First-principles data

DFT (PBEsol) gives the neutral Ge vacancy (V_Ge) (site 2 of 2) in GeSi₂N₄ [Pm] (28-atom simulation cell) a computed widest gap near the Fermi level of 3.136 eV and a computed gap between filled and empty levels of 0.000 eV. DFT (PBEsol) gives the neutral Sc vacancy (V_Sc) (site 1 of 2) in AlSc₃N₄ [R-3m] (32-atom simulation cell) (remark: doubtful: the moment doesn't fit the electron count, so bands are partly filled on this k-mesh) a computed widest gap near the Fermi level of 0.571 eV and a computed gap between filled and empty levels of 0.000 eV. revPBE gives Cu substituting for Mg (site 1 of 3) in Mg5Zn2O7 [C2/m] (20% Cu) a computed widest gap near the Fermi level of 1.349 eV and a computed gap between filled and empty levels of 0.051 eV. Experiment gives NiScSb (F-43m) a band gap of 0.38 eV (Arrhenius fit of resistivity). DFT (LDA) predicts that half-Heusler NiScSb [F-43m] has a computed widest gap near the Fermi level of 0.255 eV and a computed gap between filled and empty levels of 0.255 eV. In the lab, GeO2 (P42/mnm) shows a band gap of 4.68 eV (rutile). PBE+D3(BJ) gives rutile GeO₂ a computed widest gap near the Fermi level of 1.691 eV and a computed gap between filled and empty levels of 1.691 eV. AM05 predicts that Li₁₆I₁₅Br [Im-3m] has a computed widest gap near the Fermi level of 4.281 eV and a computed gap between filled and empty levels of 4.281 eV. HSE03 predicts that a neutral Cd vacancy (site 1 of 2) in Mg2Cd2ZnTe5 [Cm] (30-atom cell) has a computed widest gap near the Fermi level of 1.653 eV, a net spin moment of the cell of 2 μB and a largest spin moment on one atom of 0.323 μB. HSE03 predicts that the neutral Al vacancy (V_Al) (site 1 of 3) in Al₃Ga₄As₇ [Cm] (42-atom simulation cell) has a computed widest gap near the Fermi level of 0.737 eV, a computed gap between filled and empty levels of 0.000 eV and a largest spin moment on one atom of 0.254 μB. DFT (PBE) gives the neutral Si self-interstitial (Siᵢ) in GeCSi₁₀ [P1] (48-atom simulation cell) a computed widest gap near the Fermi level of 0.292 eV and a computed gap between filled and empty levels of 0.292 eV. HSE06@PBE predicts that the neutral Ge vacancy (V_Ge) in Zr₃Ge₃N₈ [R3] (28-atom simulation cell) has a computed widest gap near the Fermi level of 1.910 eV, a computed gap between filled and empty levels of 0.821 eV, a net spin moment of the cell of 2 μB and a largest spin moment on one atom of 0.180 μB. hybrid DFT (HSE06) gives a neutral interstitial H atom (Hᵢ) in SnTiSrBaO₆ [Pmm2] (30-atom simulation cell) a computed widest gap near the Fermi level of 3.507 eV, a computed gap between filled and empty levels of 0.862 eV, a net spin moment of the cell of 1 μB and a largest spin moment on one atom of 0.491 μB. optB86b-vdW gives Cl substituting for O (site 2 of 6) in MgZn5O6 [P3m1] (1 in 18) a computed widest gap near the Fermi level of 0.820 eV and a computed gap between filled and empty levels of 0.000 eV. HSE06@PBE predicts that InAlSb2 [P3m1] has a computed widest gap near the Fermi level of 1.196 eV and a computed gap between filled and empty levels of 1.196 eV. hybrid DFT (HSE06) predicts that the neutral Te vacancy (V_Te) (site 5 of 6) in a sheet of InBi₂SbTe₆ (20-atom simulation cell) has a computed widest gap near the Fermi level of 0.304 eV and a computed gap between filled and empty levels of 0.304 eV. DFT (PBEsol) predicts that a neutral Ti-on-Ca antisite in SrCaTi2O6 [I-42m] (40-atom cell) (remark: doubtful: the moment doesn't fit the electron count, so bands are partly filled on this k-mesh) has a computed widest gap near the Fermi level of 2.382 eV and a computed gap between filled and empty levels of 0.000 eV. HSE06@PBE gives substitutional Ge on the Si site (Ge_Si) in sinoite (Si₂N₂O) (on 1 of 12 sublattice sites) a computed widest gap near the Fermi level of 6.084 eV and a computed gap between filled and empty levels of 6.084 eV. DFT (PBE) predicts that a neutral Zn vacancy (site 1 of 2) in CdZnTe2 [P1] (32-atom cell) has a computed widest gap near the Fermi level of 1.078 eV and a computed gap between filled and empty levels of 0.000 eV. DFT (r2SCAN) gives substitutional P on the Se site (P_Se) in TlLuSe₂ [R-3m] (7.14% P-doped) a computed widest gap near the Fermi level of 1.222 eV and a computed gap between filled and empty levels of 0.000 eV. As measured, CsCl (Pm-3m) has a band gap of 8.3 eV. hybrid DFT (HSE06) gives B1 CsCl a computed widest gap near the Fermi level of 6.307 eV and a computed gap between filled and empty levels of 6.307 eV. r2SCAN0 gives Si substituting for As in Ga2AlP2As [P3m1] (1 in 4) (remark: doubtful) a computed widest gap near the Fermi level of 1.552 eV, a net spin moment of the cell of 0.000 μB and a largest spin moment on one atom of 0.000 μB. hybrid DFT (HSE06) predicts that the neutral O vacancy (V_O) (next to 3 Al and 1 Zn) in Al₃GaZn₂O₈ [R-3m] (28-atom simulation cell) has a computed widest gap near the Fermi level of 3.289 eV and a computed gap between filled and empty levels of 3.289 eV. DFT (PBEsol) predicts that Y2Sc3InN6 [C2/m] has a computed widest gap near the Fermi level of 0.504 eV and a computed gap between filled and empty levels of 0.504 eV. In experiments on Ta2O5 (phase not stated), the band gap is 4.0 eV (approximate). PBE0@PBE predicts that Ta₂O₅ [Cmmm] has a computed widest gap near the Fermi level of 4.658 eV and a computed gap between filled and empty levels of 4.658 eV. hybrid DFT (HSE06) gives substitutional Fe on the Sn site (Fe_Sn) (next to 3 S and 3 Se) in a sheet of Sn₃S₂Se₄ (on 1 of 9 sublattice sites) (remark: doubtful) a computed widest gap near the Fermi level of 1.399 eV.